First-principles data

InTeI in P2$_{1}$/c, #14 | PBE+D3(BJ) | density ρ: 5.842 g/cc | ⟨d$_{NN}$⟩: 2.890 Å | a: 7.465 Å | unit cell dimension b: 8.115 Å | cell length c: 7.608 Å | conventional unit cell angle β: 114.3 deg; vs observed: density = 5.07 g/cm³ (monoclinic, experimental density, not X-ray), a = 8.076, b = 7.731, c = 8.407 Å (on the paper's own axes)
Ge$_{3}$Si$_{5}$ in P3m1, #156, -1% biaxial strain in the (0001) plane | GFN1-xTB (tight binding) (remark: without LO-TO splitting) | top zone-centre optical mode: 453 cm^-1
CsInO$_{2}$ in P6$_{3}$/mmc, #194 | DFT (PBEsol) | atomic volume: 16.7 A^3/atom
39R-SiC in R3m, #160, -3% biaxial strain in the (11-20) plane | GFN1-xTB (tight binding) | calculated band gap: 1.91 eV; vs observed: unstrained SiC (4H, P63mc): band gap = 3.26 eV (indirect)
SnF$_{2}$ in P4$_{2}$/mnm, #136 | HSE06@PBE | calculated band gap: 3.65 eV
Na$_{3}$OCl in Pm$\bar{3}$m, #221, -2% biaxial strain in the (111) plane | GW (G₀W₀@PBEsol) | calculated direct gap E$_{g}$,dir: 4.209 eV
Co3PtSi8 in Cmmm | r2SCAN meta-GGA | calculated band gap: 0.00 eV
GaAs in P6$_{3}$/mmc, #194 | RPBE | atomic volume: 20.9 A^3/atom; vs observed: GaAs (F-43m): volume = 22.59 Å³/atom (diffraction)